compound	symmetry	system	theory	remark	result	measured
MoSSe	P-6m2	-	PBE0	-	computed widest gap near the Fermi level 1.902 eV; computed gap between filled and empty levels 1.902 eV	MoSSe (P3m1): band gap 1.96 eV (film, 1 layer, 13 K, scanning tunnelling spectroscopy)
cubic spinel germanium nitride	-	C_N defect, 1/16 substitution	DFT (PBEsol)	-	computed widest gap near the Fermi level 1.360 eV; computed gap between filled and empty levels 0.000 eV	-
ordered W0.25Mo0.75S2	P-6m2	Se_S defect (site 1 of 4), 1/24 substitution	PBE0	-	computed widest gap near the Fermi level 1.845 eV; computed gap between filled and empty levels 1.845 eV	-
Mg6O5S	P2/m	Vac_O^{0} defect (site 2 of 3), periodic cell with 24 atoms	rVV10	-	computed widest gap near the Fermi level 2.361 eV; computed gap between filled and empty levels 2.361 eV	-
β-AlGaO3	-	Si_Ga defect, 25% Si doping	TPSS	-	computed widest gap near the Fermi level 3.216 eV; computed gap between filled and empty levels 0.000 eV	AlGaO3 (alloy, R-3c): band gap 6.45 eV (film, XPS energy-loss onset)
wurtzite cadmium sulfide	-	-	DFT (PBEsol)	-	computed widest gap near the Fermi level 0.969 eV; computed gap between filled and empty levels 0.969 eV	band gap 2.42 eV
alpha-Ga4GeO8	C2/m	Zn_Ga defect (6-fold site), 1/8 substitution	DFT (PBEsol)	-	computed widest gap near the Fermi level 1.881 eV; computed gap between filled and empty levels 0.000 eV	-
zinc orthotellurate (Zn3TeO6)	R3	-	r²SCAN+D3(BJ)-ATM	-	computed widest gap near the Fermi level 2.042 eV; computed gap between filled and empty levels 2.042 eV	-
ordered Mg0.75Zn0.25O	Cmmm	-	HSE06@PBE	-	computed widest gap near the Fermi level 5.003 eV; computed gap between filled and empty levels 5.003 eV	-
P2-sodium cobalt oxide	-	Mn_Co defect, 1/8 substitution	AM05	doubtful: the moment doesn't fit the electron count, so bands are partly filled on this k-mesh	computed widest gap near the Fermi level 0.284 eV; computed gap between filled and empty levels 0.000 eV	-
Ga2AlAsSb2	C2	Si substituting for Sb (next to 4 Ga), 1 in 10	LAK	-	computed widest gap near the Fermi level 0.924 eV; computed gap between filled and empty levels 0.000 eV	-
BiMg2Sb3O12	Cmm2	-	DFT-LDA	-	computed widest gap near the Fermi level 0.339 eV; computed gap between filled and empty levels 0.339 eV	-
B2NP	P3m1	N_P^{0} defect, periodic cell with 36 atoms	hybrid DFT (HSE06)	-	computed widest gap near the Fermi level 1.523 eV; computed gap between filled and empty levels 1.523 eV	-
monoclinic ZrO2	P21/c	neutral O vacancy (4-fold site), 24-atom cell	DFT (PBE)	-	computed widest gap near the Fermi level 2.234 eV; computed gap between filled and empty levels 1.036 eV	undoped ZrO2 (P21/c): band gap 5.5 eV
HgNa4P2	R-3m	Se_P defect, 1/8 substitution	DFT (PBEsol)	-	computed widest gap near the Fermi level 0.739 eV; computed gap between filled and empty levels 0.000 eV	-
PtSnSe4	-	sheet, with -2% equibiaxial strain applied in the sheet plane	hybrid DFT (HSE06)	-	computed widest gap near the Fermi level 1.422 eV; computed gap between filled and empty levels 1.422 eV	-
Al5InN6	P3m1	O_N defect (site 4 of 6), 1/24 substitution	DFT (r2SCAN)	-	computed widest gap near the Fermi level 1.316 eV; computed gap between filled and empty levels 0.000 eV	-
Al2LuScO6	P-3m1	N_O defect (site 1 of 3), 1/18 substitution	hybrid DFT (HSE06)	-	computed widest gap near the Fermi level 3.571 eV; computed gap between filled and empty levels 1.319 eV; net spin moment of the cell 1 μB; largest spin moment on one atom 0.523 μB	-
CaNa2OF2	P4/mmm	Cd_Na defect, 1/8 substitution	PW91	-	computed widest gap near the Fermi level 1.755 eV; computed gap between filled and empty levels 0.000 eV	-
ordered CuGa0.5Al0.5O2	P-3m1	Pb_Ga defect, 1/4 substitution	PBE+D3(BJ)	-	computed widest gap near the Fermi level 0.346 eV; computed gap between filled and empty levels 0.000 eV	undoped CuGa0.5Al0.5O2 (alloy, R-3m): band gap 2.84 eV (optical absorption)
ordered In0.5Ga0.5S	P-6m2	-	HSE06@PBE	-	computed widest gap near the Fermi level 1.820 eV; computed gap between filled and empty levels 1.820 eV	-
cotunnite-type thorium disulfide	-	-	PBE0	-	computed widest gap near the Fermi level 2.527 eV; computed gap between filled and empty levels 2.527 eV	-
ReO3-type aluminum fluoride	-	Vac_F^{0} defect, periodic cell with 32 atoms	DFT (PBE)	-	computed widest gap near the Fermi level 4.797 eV; computed gap between filled and empty levels 1.109 eV	undoped AlF3 (R-3c): band gap 11.0 eV (approximate value)
tin carbide (SnC)	P6_3mc	-	DFT (PBEsol)	-	computed widest gap near the Fermi level 0.838 eV; computed gap between filled and empty levels 0.838 eV	-